Simulation summary

With rev-vdW-DF2, we obtain for cubic LuH2 a mean atomic volume of 10.4 Å^3/atom. In the lab, it shows a volume of 10.62 Å³/atom (diffraction).